Computed values

## titanium carbide (TiC) (#194)
MACE-MPA-0 (machine-learned potential) results
remark: without LO-TO splitting
highest Γ-point phonon frequency: 604 cm^-1

## Ta2Mo3CN4 (P3m1)
PET-OMat-S (machine-learned potential) results
lowest optical-branch frequency at the BZ center (negative for an imaginary mode): 73.77 cm^-1

## WPtS₂Te₂ (#8)
DFT (PBEsol) results
ΔE_f: -0.3 eV/atom

## NbWMo2 (P2/m), -2% biaxial strain in the (001) plane
DFT (PBE) results
volume: 16 Å³ per atom

## TaW₃S₈ (#25), at a pressure of 8 GPa
PBE+D3(BJ) results
volume: 16 Å³ per atom

## TiSi2O6 (C2)
DFT (PBE) results
volumetric mass density: 2.400 g/cm³
average nearest-neighbor distance: 1.653 angstrom
a: 9.480 angstrom
cell length b: 5.058 angstrom
lattice parameter c: 5.775 angstrom
conventional-cell β: 91.17 degrees

## ordered Al₀.₂₅In₀.₇₅As (#8)
DFT (LDA) results
calculated minimum vertical band gap: 0.163 eV

## fcc iridium
r2SCAN+rVV10 results
DOS within ~0.2 eV of E_F: 0.873 states/eV per atom
mean Fermi speed: 8.217 10⁵ m/s
arithmetic mean of the Voigt and Reuss shear moduli: 250.1 GPa
VRH Young's modulus: 618.1 GPa
C11: 656.7 GPa
C12: 256.1 GPa
observed: shear modulus = 210 GPa (fcc, 293 K), Young's modulus = 538 GPa (293 K), C11 = 580 GPa (single crystal, 300 K), C12 = 242 GPa (single crystal, 300 K)

## Sr₂CoMoO₆ (#225)
LDA+U results
DOS within ~0.2 eV of E_F: 0.395 states/eV per atom
spin polarization near the Fermi level: -100 %
maximum local spin moment: 2.709 μB

## rock-salt zirconium carbide (#225)
DFT (PBE) results
volume: 13 Å³ per atom
observed: volume = 12.98 Å³/atom (298 K, diffraction)

## LiNa₂CuTe₂ (#187)
AM05 results
ΔE_f: -0.7 eV/atom

## Cu₂GaAlTe₄ (#82)
MACE-MPA-0+D3(BJ) (machine-learned potential) results
volume: 27 Å³ per atom